K2Ag4S3 (C2/m): calculated and measured properties

Volume. Calculations give 23.37 Å³/atom with DFT-HSE06, 21.99 Å³/atom with PET-OMAD-S (machine-learned potential), 22.04 Å³/atom with DFT-PBEsol, 22.91 Å³/atom with r2SCANh, 22.32 Å³/atom with r2SCAN+rVV10, 23.61 Å³/atom with DFT-PBE and 22.89 Å³/atom with DFT-r2SCAN. Experiment gives 22.82 Å³/atom (diffraction).